Simulation summary

Task: estimate the r2SCAN-L result for CsGeI3 (R3m).
Answer: mean atomic volume 44.5 A^3/atom
In experiments on it, the volume is 42.79 Å³/atom (293 K, diffraction).

Task: estimate the revPBE+D3 result for B4C (Cm) (remark: in the model cell's axes, which needn't be the real crystal's).
Answer: elastic constant C11 506 GPa, elastic constant C12 103 GPa, elastic constant C13 91.4 GPa, elastic constant C33 569 GPa, elastic constant C44 203 GPa and elastic constant C66 192 GPa

Q: What does G0W0@r2SCAN give for double perovskite Ba2MgWO6 (using the r²SCAN-relaxed structure)?
A: The calculated VBM–CBM gap is 4.86 eV.

Q: What does vdW-DF2 give for Heusler Rh2CuSn (Fm-3m)?
A: The formation energy is -0.20 eV/atom.

Task: estimate the optB86b-vdW result for Li2WO3(TeO3) (P21/c).
Answer: a 5.380 angstrom, b-axis lattice constant 12.960 angstrom, lattice parameter c 8.517 angstrom and β 125.15 degrees

Q: What does MS2 give for BiCuOSe (P4/nmm)?
A: The elastic constant C33 is 101 GPa, the elastic constant C44 is 32.1 GPa and the elastic constant C66 is 46.4 GPa.

Q: What does revTPSS give for rock-salt CdO (remark: without LO-TO splitting)?
A: The highest-frequency Γ mode without LO–TO splitting is 268 1/cm.
As measured, CdO (Fm-3m) has a highest zone-centre phonon of 262 cm⁻¹ (rocksalt, infrared measurements).

Q: What does HSEsol give for dimorphite (As4S3)?
A: The formation energy is -0.12 eV/atom.

Q: What does vdW-DF3-opt2 give for In(OH)3 (R-3)?
A: The a is 11.320 angstrom and the lattice parameter c is 6.857 angstrom.

Task: estimate the MS2 result for SmBiW2O9 (Pnma) (remark: 4f levels left out).
Answer: calculated E_g (direct) 3.34 eV

Q: What does HSE06, corrected for spin-orbit coupling give for Heusler Ru2TiSn (Fm-3m)?
A: The formation energy is -0.84 eV/atom.

Q: What does r2SCANh give for orthorhombic GeS (structure from r2SCAN with the rVV10 vdW correction)?
A: The calculated E_g (direct) is 1.77 eV.
Experiment gives GeS (Pnma) a smallest direct gap of 1.7 eV (single crystal, 20 K, photoreflectance).

Task: estimate the r2SCAN+rVV10, at 300 K with vibrations result for SrIn2As2 (P63/mmc).
Answer: mean atomic volume 28.4 A^3/atom

Q: What does r2SCANh give for chalcopyrite CuGaS2 (I-42d)?
A: The calculated VBM–CBM gap is 2.03 eV.
In the lab, CuGaS2 (I-42d) shows a band gap of 2.43 eV.

Q: What does BEEF-vdW give for TiOCl (Pmmn)?
A: The formation energy is -2.37 eV/atom.
As measured, TiOCl (Pmmn) has a formation enthalpy of -184.2 kcal/mol (298 K).

Q: What does DFT-r2SCAN give for β-Mo2N?
A: The elastic constant C33 is 420 GPa, the elastic constant C44 is 45.3 GPa and the elastic constant C66 is 162 GPa.